Computed values

We ran DFT (LDA) on scheelite-type europium(II) tungstate and found that its E_form is -2.95 eV atom⁻¹.
We ran SCAN on Ti2Ag intermetallic (I4/mmm, no. 139) and found that its E_form is -0.08 eV atom⁻¹. Experiment gives Ti2Ag (I4/mmm) a formation enthalpy of -6.901 kJ/mol (powder, direct synthesis calorimetry).
We ran LAK on Re4Si7 (Cm) (on the r2SCAN structure) and found that its calculated band gap is 0.00 eV. As measured, ReSi1.75 (alloy, triclinic, P1) has a band gap of 0.12 eV (298 K, indirect, optical measurements).
When ThCr2Si2-type BaPd2As2 (I4/mmm) is calculated with revPBE, the average volume per atom is 22.2 Å^3/atom.
When Sr2YNbO6 (P21/c) is calculated with r²SCANh, the calculated Eg^dir is 4.75 eV. In experiments on Sr2YNbO6 (P21/c), the band gap is 3.9 eV (powder, diffuse reflectance).
When CGeTi2 MAX phase is calculated with B3LYP, the K0 is 154 GPa. Experimentally, it has a bulk modulus of 211 GPa (MAX phase).
We ran optB88-vdW on Sr(NO3)2 (Pa-3) and found that its cell parameter a is 7.761 Å. Experiment gives it a = 7.83 Å (G2_1 type, cubic).
We ran DFT-r2SCAN on spinel MnCr2S4 (Fd-3m) and found that its average volume per atom is 18.4 Å^3/atom. In the lab, it shows a volume of 18.45 Å³/atom (diffraction).
When ε-iron monosilicide (P213, no. 198) is calculated with HSE06+D3, the elastic tensor component C33 is 362 GPa, the elastic tensor component C44 is 152 GPa and the elastic tensor component C66 is 152 GPa. When it is measured, the C44 is 125.2 GPa (single crystal, 300 K).
When the lithium barium gallium selenide LiBa4Ga5Se12 (P-421c, no. 114) is calculated with AM05, the cell parameter a is 13.668 Å and the length of lattice vector c is 6.505 Å. In experiments on it, a = 13.591, c = 6.515 Å (93 K, diffraction).
We ran DFT-PBEsol on SrO2 (strontium peroxide) (I4/mmm, no. 139) and found that its average volume per atom is 13.6 Å^3/atom. As measured, it has a volume of 13.76 Å³/atom (diffraction).
We ran HSE06+D3 on chalcopyrite LiGaTe2 (I-42d) and found that its average volume per atom is 27.9 Å^3/atom.
We ran rVV10 on Ba2GdInTe5 (Cmc21) and found that its spin moment at the Gd site is 6.90 Bohr magnetons.
We ran r²SCAN+D3 on sulvanite-type copper niobium sulfide and found that its cell parameter a is 5.430 Å. Experiment gives it a = 5.501 Å (powder XRD).
We ran DFT-r2SCAN on Ba3MgNb2O9 (P-3m1) (on the r2SCAN+rVV10 structure) and found that its electronic part of the relative permittivity (εel) is 4.50.
We ran SCAN on strontianite (SrCO3) (Pnma) and found that its average volume per atom is 12.7 Å^3/atom. Measurements on SrCO3 (Pnma) find a volume of 12.76 Å³/atom (diffraction).
We ran BEEF-vdW on the ytterbium cadmium sulfide Yb2CdS4 (Fd-3m, no. 227) and found that its average volume per atom is 26.0 Å^3/atom. As measured, Yb2CdS4 (Fd-3m) has a volume of 24.24 Å³/atom (diffraction).
We ran BEEF-vdW on Ni2In-type GaMnPt and found that its cell parameter a is 4.384 Å and its length of lattice vector c is 5.604 Å. Measurements on it find a = 4.334, c = 5.583 Å (single crystal, 300 K, single-crystal X-ray diffraction).
When the nickel molybdenum oxide Ni2Mo3O8 (P63mc, no. 186) (structure from r2SCAN with a Hubbard U correction) is calculated with r²SCAN+U with independent particles and HSE06's gap, where absorption reaches 1 per μm, the calculated optical gap E_opt is 2.83 eV. Experiment gives it a band gap of 1.7 eV (polar hexagonal A2Mo3O8 (kamiokite type), single crystal, optical transmittance).
When Ag2In2GeSe6 (Cc) is calculated with vdW-DF2, the average volume per atom is 30.4 Å^3/atom. As measured, it has a volume of 25.76 Å³/atom (diffraction).
We ran DFT (LDA) on copper aluminate spinel and found that its spin moment at the Cu site is 0.61 Bohr magnetons.
We ran r²SCAN+rVV10 on alpha-potassium hydrogen fluoride (I4/mcm, no. 140) and found that its frequency of the highest optical mode at Γ with LO–TO splitting is 1714 cm-1.
We ran DFT (LDA) on Sc5Ga3 intermetallic (P63/mcm, no. 193) and found that its net magnetic moment μ is 0.00 μB/atom.
We ran RPBE on FeB-type PtY and found that its average volume per atom is 22.9 Å^3/atom.
We ran rev-vdW-DF2 on β-germanium(IV) sulfide (P21/c, no. 14) and found that its calculated Eg^dir is 2.17 eV.
When anosovite-type tantalum(V) nitride is calculated with HSEsol, the calculated Eg^dir is 2.42 eV.
When the potassium niobium sulfide K4Nb2S11 (Pca21, no. 29) is calculated with PBE0, the average volume per atom is 27.2 Å^3/atom. As measured, it has a volume of 25.87 Å³/atom (293 K, diffraction).
When CsIO3 (cesium iodate) (R3m, no. 160) is calculated with DFT (LDA), the E_form is -1.23 eV atom⁻¹. When CsIO3 (phase not stated) is measured, the formation enthalpy is -526.3 kJ/mol (298 K).
When Ca3Ga3TaSi2O14 (catangasite) (P321, no. 150) is calculated with DFT-HSE06 (remark: of the electrons alone, at long wavelengths), the optical refractive index is 1.77 and the refractive index anisotropy (Δn) is 0.0575.
When zinc-blende GaP (F-43m) is calculated with PBEsol, at 300 K with vibrations, on the crystal relaxed again in that, the average volume per atom is 20.2 Å^3/atom. In experiments on it, the volume is 20.24 Å³/atom (diffraction).
We ran vdW-DF-cx on tetragonal silver indium diselenide and found that its E_form is -0.33 eV atom⁻¹. In the lab, it shows a formation enthalpy of -241.8 kJ/mol.
We ran r²SCAN+rVV10 on nantokite (cuprous chloride) and found that its cell parameter a is 5.324 Å. When it is measured, a = 5.406 Å (γ, cubic, 298 K).